Simulation summary

crystal; symmetry; case; theory; remark; result; experiment
R-MnO2; -; (001) in-plane biaxial strain of +3%; DFT-PBE; -; "direction-averaged hole mass m_h (harmonic mean) 2.025 m0; maximum local spin moment 2.646 Bohr magnetons; elastic strain energy 17.43 meV/atom; half-trace of the in-plane stress tensor (compression negative) 9.287 GPa"; unstrained MnO2 (P42/mnm): ordered moment = 2.34 μB (for Mn)
spinel CdAl2O4; Fd-3m; -0.8% uniaxial strain along [001]; GLLB-SC; doubtful; direction-averaged hole mass m_h (harmonic mean) 0.899 m0; -